orthorhombic intermetallic PtAl3 (space group Cmcm, #63) by HSE06 => average volume per atom 15.0 Å³ per atom
monoclinic strontium cadmium selenide (SrCd5Se6) (space group C2/m, #12) by r2SCAN => average volume per atom 24.3 Å³ per atom
tetragonal copper scandium aluminum selenide (Cu2ScAlSe4) (space group I-42m, #121) by HSE06 => average volume per atom 23.2 Å³ per atom
HfSn2S4Se2 (space group Cm) by HSE06+D3(BJ) => average volume per atom 22.7 Å³ per atom
trigonal magnesium zinc oxide (Mg5ZnO6) (space group P-3m1, #164) by PET-MAD-S 1.6+D3(BJ) (machine-learned potential) => average volume per atom 9.2 Å³ per atom
Cu3Au-type TiIr3, -2% (111) biaxial strain by PBEsol => average volume per atom 13.6 Å³ per atom; vs experiment: unstrained TiIr3 (Pm-3m): volume = 14.21 Å³/atom (diffraction)
rhombohedral lead zirconium tantalum oxide (Pb2ZrTaO6) (space group R3m, #160) by r2SCAN => average volume per atom 13.9 Å³ per atom
monoclinic ordered HfTe0.5Se0.5 (space group Pc, #7) by PBEsol => average volume per atom 20.9 Å³ per atom
tetragonal intermetallic Ru3RhSn8 (space group P422, #89) by HSEsol+SOC => average volume per atom 18.8 Å³ per atom
MgSO4 (space group I-4) by HSEsol => average volume per atom 17.5 Å³ per atom; vs experiment: MgSO4 (Pnma): volume = 11.35 Å³/atom (293 K, diffraction)
trigonal BePb2SSe2 (space group P-3m1, #164) by LAK => average volume per atom 24.6 Å³ per atom
tetragonal ordered Sr0.25Ca0.75S (space group P4/mmm, #123) by PBEsol => average volume per atom 23.6 Å³ per atom